DFT results

Formula & Symmetry & Case & Method & Magnetization M [Bohr magnetons per atom] & observed \\
\hline
monoclinic CoNiAl$_{2}$ & Pm, monoclinic & -0.8% biaxial strain in the (001) plane & GGA-PBEsol & 0.1 & - \\
hexagonal BaZrNi$_{10}$ & P6/mmm, hexagonal & - & GGA-PBEsol & 0.3 & - \\
VReS2Te2 & P-6m2 & - & r2SCAN+rVV10 & 0.2 & - \\
AuMnSn & F-43m & - & r²SCAN & 1.4 & saturation moment per atom = 1.267 μB (saturation magnetisation) \\
hexagonal TiNbCo$_{6}$ & P$\bar{6}$m2, hexagonal & - & GGA-PBEsol & 0.0 & - \\
VWS2Se2 & P-6m2 & on the lattice of TaWS2Se2 & PBE+D3(BJ) & 0.1 & - \\
tetragonal Mn$_{3}$IrN & P$\bar{4}$m2, tetragonal & - & r²SCAN & 0.0 & - \\
orthorhombic VNbTe$_{5}$ & Amm2, orthorhombic & - & GGA-PBEsol & 0.3 & - \\